Simulation summary

Sr2HfZrO6 (Amm2); DFT (PBEsol); volume 14.0 Å^3/atom
L10 FeNi (P4/mmm); EAM (force field); volume 10.3 Å^3/atom [lab value: volume 11.49 Å³/atom (diffraction)]
Ta2Al3C4 (P63/mmc); DFT (PBEsol); volume 11.1 Å^3/atom
BaB2ZrO6 (R-3), (0001)-plane biaxial strain: +1%; PET-MAD-S 1.6 (machine-learned potential); volume 13.2 Å^3/atom [lab value: unstrained BaB2ZrO6 (R3c): volume 13.07 Å³/atom (diffraction)]
ordered Sn0.25Ge0.75 (R3m); GFN1-xTB (tight binding); volume 26.2 Å^3/atom
Cu2CdSnO4 (C2/m); DFT (r2SCAN); volume 14.0 Å^3/atom
zincblende InP (F-43m), uniaxial [110] strain of -3%; PBE+D3(BJ); volume 25.3 Å^3/atom [lab value: unstrained InP (F-43m): volume 25.41 Å³/atom (diffraction)]
SiGe (P3m1); SCAN; volume 21.3 Å^3/atom
CdSnSbBi (R3m); DFT (PBEsol); volume 35.6 Å^3/atom
Zn2SnGeO6 (R3), (10-10)-plane biaxial strain: -0.8%; SevenNet-0 (machine-learned potential); volume 10.7 Å^3/atom
Ga2AlN3 (P3m1), uniaxial [0001] strain of +0.8%; revPBE; volume 11.9 Å^3/atom
MnFe (P4/mmm), uniaxial [001] strain of +1.6%; MEAM (force field); volume 12.1 Å^3/atom
WRu4Ir (Amm2); DFT (PBEsol); volume 13.8 Å^3/atom
calcite CaCO3 (R-3c), at 4 GPa; DFT (PBEsol); volume 11.6 Å^3/atom [lab value: CaCO3 (R-3c) at ambient pressure: volume 12.27 Å³/atom (diffraction)]
CsCaBr3 (P63/mmc); PET-OMat-S (machine-learned potential); volume 40.1 Å^3/atom
GePbCSn (Pmm2); MACE-MPA-0 (machine-learned potential) (remark: doubtful: it relaxed to a cell whose proportions differ from the given one's by over 8%); volume 23.6 Å^3/atom
NbTaCSi (R3m); DFT (PBEsol); volume 13.9 Å^3/atom
MnCoTe2 (Pmma), (001)-plane biaxial strain: -2%; SevenNet-l3i5 (machine-learned potential); volume 17.2 Å^3/atom
orthorhombic ZnSb, uniaxial [100] strain of -2%; MACE-MPA-0+D3(BJ) (machine-learned potential); volume 24.1 Å^3/atom [lab value: unstrained ZnSb (Pbca): volume 24.41 Å³/atom (diffraction)]
TaTi4C5 (R-3m); r2SCAN+rVV10; volume 10.3 Å^3/atom
Li2NbBiO6 (R3), R3-type order, 50% pairs of dissimilar atoms; DFT (PBEsol); volume 11.9 Å^3/atom
eta2-AlCu (C2/m); EAM (force field); volume 13.4 Å^3/atom [lab value: volume 14.03 Å³/atom (diffraction)]
TlPbI2Br (P4/mmm), pressure: 1.5 GPa; DFT (PBEsol); volume 41.7 Å^3/atom
Zr4NbN5 (R-3m); PET-OMAD-S (machine-learned potential); volume 11.5 Å^3/atom